We ran HSE06 on the manganese zinc oxide MnZnO2 (P-4m2, No. 115) and found that its cell volume per atom is 12.7 Å^3/atom. We ran LDA on intermetallic CaZn3 (Pm-3m, No. 221) and found that its cell volume per atom is 16.9 Å^3/atom. We ran PBEsol on chalcopyrite copper indium diselenide and found that its cell volume per atom is 24.1 Å^3/atom. Experiment gives it a volume of 24.29 Å³/atom (diffraction). We ran PET-MAD-S 1.6 (machine-learned potential) on PbPo (F-43m) and found that its cell volume per atom is 50.0 Å^3/atom. Experiment gives PbPo (Fm-3m) a volume of 35.77 Å³/atom (diffraction). We ran PET-MAD-S 1.6+D3(BJ) (machine-learned potential) on Bi4Br3ClSe4 (Cm, No. 8) and found that its cell volume per atom is 31.0 Å^3/atom. When silver thiophosphate (Ag3PS4) (P-43m, No. 215) is calculated with CAM-B3LYP, the cell volume per atom is 22.6 Å^3/atom. In experiments on Ag3PS4 (Pmn21), the volume is 21.32 Å³/atom (diffraction). We ran PBEsol on SnPbGe2CSi3 (Pm) and found that its cell volume per atom is 21.6 Å^3/atom. When the francium lithium sulfide FrLi3S2 (P-3m1, No. 164) is calculated with PET-MAD-S 1.6 (machine-learned potential), the cell volume per atom is 33.4 Å^3/atom. We ran r²SCAN on intermetallic Nb2PtNi (I4/mmm, No. 139) and found that its cell volume per atom is 15.2 Å^3/atom. We ran MACE-MPA-0 (machine-learned potential) on MnRhTe (F-43m) and found that its cell volume per atom is 19.4 Å^3/atom. We ran r²SCAN on intermetallic Mg3Sc4Ti (P4/mmm, No. 123) and found that its cell volume per atom is 22.7 Å^3/atom. When Cd2S3Te2Zn3 (Cm, No. 8) is calculated with r²SCAN, the cell volume per atom is 25.0 Å^3/atom.